Calculated properties

Within PET-OMat-S (machine-learned potential), CaCu5-type SrCu5 (+3% equibiaxial strain in (0001)) is found to have an energy relative to the unstrained cell of 8.858 meV/atom and a mean in-plane stress, positive in tension of 2.809 GPa.
rock-salt copper(I) chloride was studied in DFT-PBE, where its volume equals 16.9 Å³/atom. In experiments on CuCl (P63mc), the volume is 21.25 Å³/atom (diffraction).
HfNbN2 [C2/m] (R-3m order) was studied in PET-OMAD-S (machine-learned potential), where its energy relative to the Cm order equals 2.582 meV/atom.
TaW [Cmmm] (-1.2% biaxial strain in the (001) plane) was studied in DFT-PBEsol, where its longest distance from Ta to its first shell of neighbours equals 2.783 Å and its strain normal to the (001) plane equals 1.403 %.
CaPt3O6 [Cmmm] was studied in DFT-PBEsol, where its lattice constant a equals 7.198 Å, its lattice constant b equals 10.13 Å, its lattice constant c equals 3.225 Å, its density equals 10.19 g/cm³ and its mean distance to the nearest neighbour equals 2.024 Å.
Within revPBE, trigonal Ga3PAs2 [P3m1, No. 156] (P3m1 ordered phase, 17% dissimilar pairs) is found to have a formation energy of -0.36 eV/atom.
Within PBE+U, tetragonal gadolinium titanium oxysulfide (Gd2Ti2O5S2) [I4/mmm, No. 139] is found to have a lattice constant a of 3.824 Å and a lattice constant c of 23.17 Å. In experiments on Gd2Ti2O5S2 (I4/mmm), a = 3.802, c = 22.908 Å (powder X-ray diffraction refinement).
monoclinic AlB3N3P [Cm, No. 8] was studied in GFN1-xTB (tight binding) (remark: doubtful), where its hole mass (harmonic mean over directions) equals 0.499 m_e.